Simulation summary

PBEsol with the coupling to phonons run on MoAlSi (space group Fdd2) finished: linear specific heat coefficient = 5.45 mJ/(mol K²)
r2SCAN+rVV10 run on MnAl2Te4 (space group I-4) finished: m*_DOS,e = 1.21 m0, minimum directional electron effective mass = 1.38 m0, maximum directional electron effective mass = 1.77 m0, splitting between the lowest and next conduction bands at the conduction band minimum = 0.08 eV, m*_DOS,h = 2.28 m0, effective hole mass m_h* along the direction of smallest mass = 1.27 m0
r2SCAN run on LaRhP (space group I41md) finished: average volume per atom = 20.6 A^3/atom
r2SCAN+rVV10 run on KScTe2 (space group R-3m) finished: density ρ = 4.41 g cm⁻³, energy relative to the most stable decomposition products = -85 meV per atom, E_coh = 4.02 eV/atom
PBEsol+U+V run on MnNbO4 (space group I4_1md), element: Mn finished: average Hubbard interaction ⟨U⟩ by the linear-response (LR) method = 7.71 eV, average metal–ligand intersite Hubbard V from linear response = 1.34 eV, d-state share of the valence band edge calculated with PBEsol+U+V = 23 %
r2SCAN run on LiIrZn2 (space group Fm-3m) finished: root mean square Fermi velocity = 9.96 10⁵ m/s
r2SCAN run on URu3B (space group Pm-3m) finished: absorption length at 30.4 nm (TDDFT) = 14.8 nm, absorption length at 58.4 nm (TDDFT) = 5.9 nm, TDDFT reflectance at 30.4 nm = 2.08 %, TDDFT reflectance at 58.4 nm = 18.9 %
r2SCAN with spin-orbit coupling run on Li2GeTe3 (space group Imm2) finished: ΔE_valley (VBM, r2SCAN) = 0.000 meV
r2SCAN run on Na2LiSbS4 (space group I-42m) finished: ΔH_f = -0.93 eV/atom
PBEsol with the coupling to phonons run on BaTl3 (space group P6_3/mmc) finished: linear specific heat coefficient = 9.66 mJ/(mol K²)
r2SCAN+rVV10 run on VO2F (space group Pnma) finished: density ρ = 3.60 g cm⁻³, energy relative to the most stable decomposition products = 8 meV per atom, E_coh = 5.54 eV/atom
r2SCAN+D4 run on NbCBr (space group Pmmn) finished: density ρ = 4.98 g cm⁻³, energy relative to the most stable decomposition products = 264 meV per atom, DOS at the Fermi level = 0.00 per eV per atom
r2SCAN+rVV10 run on Na2AuAs (space group Cmcm) finished: frequency of the lowest-lying optic mode at the zone centre = 50 1/cm, maximum zone-center phonon frequency with LO-TO splitting = 252 1/cm
r2SCAN run on YPd2Be3 (space group P6/mmm) finished: average volume per atom = 14.2 A^3/atom
full matrix elements in PBEsol, on HSE06's bands run on CaMgSn2O6 (space group R3), carriers: electrons finished: electron mobility calculated with full electron–phonon matrix elements = 200 cm² V⁻¹ s⁻¹
r2SCAN run on Ba2RuH6 (space group Fm-3m) finished: r2SCAN electronic dielectric constant = 4.19
Boltzmann equation in r2SCAN+U run on NaCo2AuO4 (space group P-6m2), temperature: 300 finished: lattice thermal conductivity (κ_xx + κ_yy + κ_zz)/3 at 300 K (r2SCAN, BTE) = 38.01 W m-1 K-1
r2SCAN run on Mg2Si (space group Fm-3m) finished: average volume per atom = 21.2 A^3/atom [experiment: volume = 21.22 Å³/atom (diffraction)]
r2SCAN run on LiMnSe2 (space group P3m1) finished: average volume per atom = 24.0 A^3/atom
r2SCAN run on HoNbC2 (space group Fd-3m) finished: ΔH_f = -0.60 eV/atom
r2SCAN run on NaBiPo2 (space group R-3m) finished: density ρ = 7.61 g cm⁻³, energy relative to the most stable decomposition products = -20 meV per atom, E_coh = 2.41 eV/atom
r2SCAN, from the optical spectrum run on Th3CO (space group P3m1) finished: Drude plasma energy ħω_p = 3.37 eV
HSE06 run on CdSiN2 (space group Pmc21) finished: average volume per atom = 11.8 A^3/atom
r2SCAN+rVV10 run on HgZnS2 (space group I-42d) finished: ΔH_f = -0.58 eV/atom